DFT results

YPbPI2 (space group #187), under an applied pressure of 6 GPa / r2SCAN+rVV10 / lattice constant a: 4.313 Å / lattice constant c: 10.75 Å / density: 5.571 g/cm³ / mean distance to the nearest neighbour: 2.926 Å
WTiSe2Te2 (space group #187), (0001)-plane biaxial strain: +1.5% / rev-vdW-DF2 / energy relative to the unstrained cell: 4.775 meV/atom / mean in-plane stress, positive in tension: 2.154 GPa
GaAl7As4Sb4 (space group Cm), +3% biaxial strain in the (100) plane / PBEsol / lattice constant a: 28.08 Å / lattice constant b: 4.304 Å / lattice constant c: 7.439 Å / density: 4.001 g/cm³ / mean distance to the nearest neighbour: 2.548 Å / shortest distance from As to its first shell of neighbours: 2.487 Å
BaAu2Se4 (space group #88) / LDA / energy of formation: -0.60 eV per atom
cesium nickel chloride (CsNiCl3) (space group #194) / PBEsol / net moment: 0.40 μB per atom
CdB2HfO6 (space group R-3), at 1.5 GPa / PBEsol / calculated band gap: 3.95 eV
corundum-type gallium oxide, uniaxial strain ε = -1% along [0001] / GFN1-xTB (tight binding) / volume: 10.4 Å³ per atom [observed: unstrained Ga2O3 (C2/m): volume = 10.44 Å³/atom (273 K, diffraction)]
ordered Hf0.2Ti0.8Se2 (space group #164), under an applied pressure of 6 GPa / PBE+D3(BJ) / density of states within about 0.4 eV of the Fermi level: 0.302 states/eV per atom
BiSbSeTe2 (space group #8), (001)-plane biaxial strain: +1.5% / PBE+D3(BJ) / calculated band gap: 0.15 eV
CsI (space group Fm-3m) / GW (G0W0@PBE) / calculated smallest direct gap: 6.239 eV [observed: CsI (CsCl type, Pm-3m): band gap = 6.1 eV]
HfSnS2Se2 (space group #156), uniaxial strain ε = -1.5% along [11-20] / HSE06 / calculated band gap: 1.26 eV
Cu6FeGeS8 (space group #216), under an applied pressure of 20 GPa / LDA / density of states within about 0.4 eV of the Fermi level: 0.494 states/eV per atom